Calculated properties

## NiPSe3, sheet
DFT (PBE) results
remark: not the ground state
work function φ: 4.9 eV

## Pt2Mo-type MoNi2 (110) surface, 8.4 Å thick layer
DFT (PBEsol) results
work function φ: 5.0 eV

## MoReS3Se (Pm), 2D slab, layer number N = 1
rVV10 results
remark: doubtful
work function φ: 4.4 eV

## BN, oxygen replacing nitrogen in a sheet, 1 out of 16
DFT (r2SCAN) results
remark: doubtful
work function φ: 1.0 eV

## α-ZrSi (100) surface (Pnma), 10.4 Å thick layer
DFT (r2SCAN) results
work function φ: 2.5 eV

## Ga3Al2PSb4 (100) surface (Imm2), 6.4 Å thick layer
DFT (PBEsol) results
work function φ: 4.7 eV

## Ni3Al4 (C2/m), (110) surface, 3.6 Å film
DFT (PBE) results
work function φ: 4.4 eV

## MoGeSi (110) surface (I4mm), 9.3 Å thick layer
DFT (PBE) results
work function φ: 4.2 eV

## HfTaN2 (11-20) surface (P-6m2), 4.6 Å thick layer
DFT (PBE) results
work function φ: 3.9 eV

## 1T-NiTe2 (10-10) surface, 16.6 Å thick layer
DFT (PBE) results
work function φ: 4.8 eV
observed: NiTe2 (P-3m1): work function = 4.5 eV (single crystal, (0001) face, 300 K, low-energy cutoff in two-photon photoemission)

## Mn4Cu (R-3m), (10-11) surface, 8.5 Å film
DFT (PBE) results
remark: doubtful
work function φ: 4.2 eV

## Zn2C (001) surface (P42/mnm), 4.9 Å thick layer
optB86b-vdW results
work function φ: 4.6 eV

## TiTaAl2 (110) surface (Pmmm), 4.6 Å thick layer
DFT (r2SCAN) results
work function φ: 4.7 eV

## W2AlN (10-10) surface (P63/mmc), 7.4 Å thick layer
DFT (PBE) results
work function φ: 4.1 eV

## CuAl2SiN4 (P-6m2), (11-20) surface, 7.9 Å film
DFT (PBEsol) results
work function φ: 5.1 eV

## IrCoGeSi (100) surface (P21), 13.8 Å thick layer
optB88-vdW results
work function φ: 4.5 eV

## Nb2W3 (010) surface (Fmmm), 9.0 Å thick layer
DFT (PBEsol) results
work function φ: 4.7 eV

## MgMnMo2N4 (11-20) surface (P-3m1), 4.3 Å thick layer
DFT (r2SCAN) results
remark: doubtful
work function φ: 4.0 eV

## CoFe, film with its surfaces parallel to the (010) planes, approximately 10 Å thick, {110} in cubic notation, with manganese replacing the outermost iron
DFT (PBEsol) results
work function φ: 4.9 eV

## Sb4AsTe4Br, Mg substituting for Sb (site 4 of 4) in a sheet, 25% Mg
DFT (PBEsol) results
remark: doubtful
work function φ: 5.2 eV

## NiSi, (001) film, about 8 Å thick
PW91 results
work function φ: 4.4 eV

## CrFeAs2 (010) surface (Pmc21), 6.0 Å thick layer
DFT (PBEsol) results
work function φ: 3.9 eV

## PtCuAl4 (101) surface (P4/mmm), 6.7 Å thick layer
DFT (PBE) results
work function φ: 4.1 eV

## Ge3C (100) surface (P-4m2), 5.4 Å thick layer
DFT (PBEsol) results
work function φ: 4.8 eV

## ZrTiSi2 (Pmc21), (010) surface, 10.3 Å film
DFT (PBEsol) results
work function φ: 3.8 eV

## Nb2WMo (010) surface (Cmm2), 6.9 Å thick layer
DFT (PBEsol) results
work function φ: 4.3 eV

## CaBi2, film with its surfaces parallel to the (001) planes, thickness of about 9 Å, with substitution of the outermost Ca by Ba
vdW-DF-cx results
work function φ: 2.8 eV

## orthorhombic Fe2N (001) surface, 9.5 Å thick layer
DFT (PBEsol) results
work function φ: 3.5 eV

## Ru2Ni2SiGe (11-20) surface (P3m1), 8.2 Å thick layer
DFT (PBE) results
work function φ: 4.8 eV

## Ge3Si2C3 (11-20) surface (P3m1), 4.9 Å thick layer
PW91 results
work function φ: 4.5 eV

## face-centered cubic Li (001) surface, 4.3 Å thick layer
DFT (LDA) results
work function φ: 2.8 eV
observed: Li (bcc, Im-3m): work function = 2.9 eV (polycrystal, field emission)

## BiSb3Se3Te3, neutral Se-on-Sb antisite (next to 1 Se and 5 Te) in a sheet, 20-atom cell
PBEsol+D3(BJ) results
remark: doubtful
work function φ: 5.5 eV